When Pt4Co2PdNi (Amm2, #38) is calculated with DFT-r2SCAN, the atomic volume is 14 Å³/atom.

When Zr3VSe8 (R-3m, #166) is calculated with rVV10, the calculated band gap Eg is 0.0 eV.

When Zr3TiIn2C2 (P3m1, #156) is calculated with r2SCAN+rVV10, the formation energy is -0.8 eV/atom.

When HfWN2 (P-6, #174) ((10-10)-plane biaxial strain: +1.6%, cell clamped out of plane) is calculated with DFT-r2SCAN, the average nearest-neighbor distance ⟨dNN⟩ is 2.104 angstrom, the shortest Hf nearest-neighbour distance is 2.107 angstrom and the maximum distance from Hf to its first-shell neighbors is 2.247 angstrom.

We ran DFT-r2SCAN on NaLiTiF6 (P312, #149) (remark: doubtful) and found that its hole effective mass (harmonic mean over directions) is 2.481 m_0.

We ran DFT-r2SCAN on CaGeP2O8 (C2/c, #15) and found that its median of the optical transition energies is 12.56 eV.

We ran DFT-r2SCAN on MgPd3Cu2 (P-3m1) and found that its formation energy is -0.4 eV/atom.

When L12-ordered Fe3Pt is calculated with DFT-PBEsol, the ⟨vF⟩ is 3.200 10⁵ m/s, the near-EF spin polarization is -46.13 % and the max. atomic spin moment ms is 2.688 μB. In experiments on it, the ordered moment is 2.7 μB (Cu3Au type, for Fe, 4.2 K, atomically ordered).

We ran PET-OMat-S (machine-learned potential) on RuCoNi2 (Imm2, #44) ([001] axis strained uniaxially by +0.75%) and found that its E_strained − E_unstrained is 0.473 meV atom⁻¹ and its uniaxial tensile stress (negative in compression) is 1.784 GPa.

When CaSb2RuO6 (R3, #146) ([0001] axis strained uniaxially by -4.5%) is calculated with DFT-HSE06, the magnetic moment per atom is 0.2 Bohr magnetons per atom.

We ran r2SCAN+rVV10 on BaFe4O7 (P63/m, #176) (remark: not the ground state) and found that its atomic volume is 13 Å³/atom. When BaFe4O7 (P63/m) is measured, the volume is 13.27 Å³/atom (diffraction).

When hcp nickel (P63/mmc, #194) is calculated with rMS-RPBEl, the N(E) within ~0.2 eV of EF is 1.199 states/eV per atom, the ⟨vF⟩ is 3.337 10⁵ m/s, the near-EF spin polarization is -73.18 % and the max. atomic spin moment ms is 0.714 μB. Measurements on Ni (fcc, Fm-3m) find an ordered moment of 0.6 μB (for Ni, 0 K, neutron diffraction).

When PtCo3Al4 (Im-3m, #229) is calculated with DFT-PBEsol, the magnetic moment per atom is 0.2 Bohr magnetons per atom.

When Chevrel-phase Mo3Te4 is calculated with MS1, the calculated band gap Eg is 0.0 eV. Experiment gives it a band gap of 0 eV (hR15, a metal, no gap).

We ran DFT-r2SCAN on PtCo5Al6 (Cmmm, #65) (at p = 4 GPa) and found that its atomic volume is 12 Å³/atom.

We ran DFT-HSE06 on KInCl3 (R3, #146) and found that its electron band mass is 0.62 m_0.

When Nb2W3 (R-3m, #166) is calculated with DFT-PBEsol, the atomic volume is 16 Å³/atom.

When MgInSnAs (P4mm, #99) is calculated with DFT-PBEsol, the ρ_calc is 5.915 g/cm^3, the average nearest-neighbor distance ⟨dNN⟩ is 2.815 angstrom, the length of lattice vector a is 3.757 angstrom, the unit cell dimension c is 6.618 angstrom and the average As-site bond length (12 nearest neighbors) is 3.224 angstrom.

We ran r2SCAN+D3(BJ)-ATM on Sc3Ga2Al2N7 (R3m) and found that its atomic volume is 10 Å³/atom.

We ran DFT-PBEsol on Sr3Sc4O9 (R3, #146) and found that its atomic volume is 14 Å³/atom.

We ran DFT-PBEsol on Sn3HgS4 (P-43m, #215) (remark: without LO-TO splitting) and found that its highest-frequency Γ mode without LO–TO splitting is 234 1/cm.

When Ga2B2P3Sb (R3m, #160) (+4.5% biaxial strain parallel to (0001)) is calculated with LAK, the hole effective mass (harmonic mean over directions) is 0.225 m_0.

When Y6Ga2N (Fm-3m, #225) is calculated with DFT-PBEsol, the min. optical phonon freq. at Γ (imag. as negative) is 26.28 1/cm.

When Ca2RuPtO6 (C2/m, #12) is calculated with PET-OMat-S (machine-learned potential), the atomic volume is 12 Å³/atom.